compound, space group, system, method, remark, calculated electronic band gap [eV], experiment
NaAcSbH, P-6m2, "+2% uniaxial strain along [0001], other dimensions held", TASK, -, 1.85, -
LaLuAg₂Cu₂Zn₆, Imm2, (010)-plane biaxial strain: +0.8%, HSEsol, -, 0.00, -
PtGeTe, P2₁3, -, DFT-r2SCAN, -, 0.37, -
CaZn2, Imma, -, r2SCAN+D3(BJ), -, 0.00, -
LaTi₂GaC, P4/mmm, -, DFT-r2SCAN, -, 0.00, -
CsReCl₆, R3̄, -, DFT-r2SCAN, -, 0.00, -
LiInO2, I41/amd, -, HSE06@PBE, -, 3.27, "band gap = 4.0 eV (tetragonal, powder, UV-vis diffuse reflectance)"
HfNbSi, Ima2, using the HfWSi cell parameters, DFT-HSE06, -, 0.00, -
AgZnPO4, I-4, -1.6% biaxial strain in the (001) plane, MS0, -, 2.24, -
KNaSnF₆, P312, using the KNaTiF₆ cell parameters, DD-PBE0, -, 12.41, -
LaOsH₆, R3̄m, -, DFT-HSE06, doubtful, 0.73, -
NaAg₄Br₅, I4/mmm, -, AM05, -, 0.75, -
In₂AlGaP₂Sb₂, Pm, -, rev-vdW-DF2, -, 0.00, -
ordered Hg₀.₃₇₅Zn₀.₆₂₅S, P3m1, -, r2SCANh, -, 1.31, -
BeMg4S4Te, R3m, -, GW (G₀W₀@r2SCAN), -, 2.66, -
MoSe₃, Pnma, -, rVV10, -, 0.26, -